DFT results

We ran DFT (PBE) on caesium chloride (No. 221) (-1.5% biaxial strain in the (110) plane) (remark: without LO-TO splitting) and found that its top zone-centre optical mode is 88 cm^-1. Experimentally, CsCl (Pm-3m) has a highest zone-centre phonon of 101 cm⁻¹ (film, far-infrared transmission). We ran DFT-LDA on aluminium nitride (No. 194) (remark: without LO-TO splitting) and found that its top zone-centre optical mode is 892 cm^-1. Experiment gives AlN (F-43m) a highest zone-centre phonon of 646 cm⁻¹ (film, infrared spectroscopic ellipsometry). When ordered Ge$_{0.875}$Si$_{0.125}$ (No. 156) (+2% biaxial strain in the (0001) plane) is calculated with GFN1-xTB (tight binding) (remark: without LO-TO splitting), the top zone-centre optical mode is 304 cm^-1. When sulvanite copper niobium sulfide (No. 215) (+2% uniaxial strain along [001], other dimensions held) is calculated with MACE-MPA-0 (machine-learned potential) (remark: without LO-TO splitting), the top zone-centre optical mode is 407 cm^-1. Experimentally, unstrained Cu3NbS4 (P-43m) has a highest zone-centre phonon of 440 cm⁻¹ (infrared reflectivity).